We ran r²SCAN on hexagonal KSrPt2P2 (space group P-6m2, No. 187) and found that its density is 6.98 g/cm³, its energy above competing phases is 81 meV/atom, its cohesive energy is 4.39 eV/atom and its states at Fermi level is 0.75 per eV per atom.
When KMnO4 (Pnma) is measured, the density is 2.7 g/cm³ (given as specific gravity) and the cohesive energy is 2203.8 kJ/mol (enthalpy of atomisation at 298.15 K). We ran GGA-PBE on tetragonal KMnO4 (space group I-42m, No. 121) and found that its density is 2.27 g/cm³ and its cohesive energy is 4.43 eV/atom.
When trigonal Li9SbAs2 (space group P-3m1, No. 164) is calculated with HSE06, the calculated band gap is 1.4 eV.
We ran GGA-PBE on trigonal MnCo2Ga2 (space group P-3m1, No. 164) and found that its largest atomic moment is 2.89 μB, its magnetisation is 0.00 T, its size of the spin polarisation at Fermi level is 0.0 % and its lead of parallel spins over the best other order is -53 meV per magnetic atom.
We ran r²SCAN on CeNi3Te6 (space group R-3) and found that its volume is 28 Å³/atom.
When orthorhombic BaGd2Te4 (space group Pnma, No. 62) is calculated with r²SCAN+rVV10, the density is 6.35 g/cm³, the energy above competing phases is -37 meV/atom and the cohesive energy is 4.79 eV/atom.
When triclinic RbNb3O2N4 (space group P-1, No. 2) is calculated with r²SCAN+rVV10, the shear modulus is 31.5 GPa and the Young's modulus is 82.9 GPa.
We ran r²SCAN on ZrTaN3 (space group Cmcm) and found that its density is 9.34 g/cm³, its cohesive energy is 7.12 eV/atom and its states at Fermi level is 0.04 per eV per atom.
When monoclinic MnFeNiPt2 (space group Cm, No. 8) is calculated with r²SCAN, the density is 13.58 g/cm³, the energy above competing phases is 146 meV/atom, the cohesive energy is 5.10 eV/atom and the states at Fermi level is 0.53 per eV per atom.
We ran HSE06 on trigonal Hf(HPO3)2 (space group P-3m1, No. 164) and found that its calculated band gap is 6.7 eV.
We ran r²SCAN0 on BaPbF6 (space group R-3m) and found that its calculated band gap is 6.9 eV.
When hexagonal KSnAs (space group P63mc, No. 186) is calculated with GGA-PBE, the density is 3.94 g/cm³, the energy above competing phases is -40 meV/atom and the cohesive energy is 2.74 eV/atom.
We ran r²SCAN+rVV10 on tetragonal LiTiF5 (space group P4/n, No. 85) and found that its bulk modulus is 30 GPa.
When tetragonal MgAu2 (space group I4/mmm, No. 139) is calculated with r²SCAN, the volume is 18 Å³/atom.
We ran r²SCAN on tetragonal UPd5Al2 (space group I4/mmm, No. 139) and found that its density is 10.62 g/cm³, its energy above competing phases is 2 meV/atom, its cohesive energy is 4.94 eV/atom and its states at Fermi level is 0.62 per eV per atom.
We ran GGA-PBE on rhombohedral Li15Mg2Ge2 (space group R-3m, No. 166) and found that its volume is 18 Å³/atom.
We ran r²SCAN on monoclinic NiGeTe (space group Pc, No. 7) (spin-restricted) and found that its volume is 19 Å³/atom.
We ran PBE linear response on Co3Ni (space group P63/mmc) (transition: Curie) and found that its Curie-Weiss temperature by linear response is 1993 K and its magnon bandwidth by linear response is 819 meV.
We ran r²SCAN on cubic Na3NbO4 (space group P-43m, No. 215) and found that its net moment is 0.0 μB/atom.
When orthorhombic NaCuHfS3 (space group Cmcm, No. 63) is calculated with HSEsol, the energy of formation is -1.4 eV/atom.
When tetragonal SrCuSF (space group P4/nmm, No. 129) is calculated with r²SCAN, the density is 5.01 g/cm³, the energy above competing phases is -17 meV/atom and the cohesive energy is 4.69 eV/atom.
When KCoO2 (tetragonal, P4/nmm) is measured, the density is 3.65 g/cm³ (powder, directly measured, not X-ray density). When tetragonal KCoO2 (space group P4/mmm, No. 123) is calculated with r²SCAN+U, the density is 3.76 g/cm³, the energy above competing phases is 267 meV/atom and the states at Fermi level is 0.17 per eV per atom.
In experiments on K2MnS2 (Ibam), the volume is 27.06 Å³/atom (diffraction). We ran GGA-PBE on K2MnS2 (space group Ibam) and found that its volume is 27 Å³/atom.
We ran GGA-PBE on CuNiF6 (space group R-3) and found that its volume is 12 Å³/atom.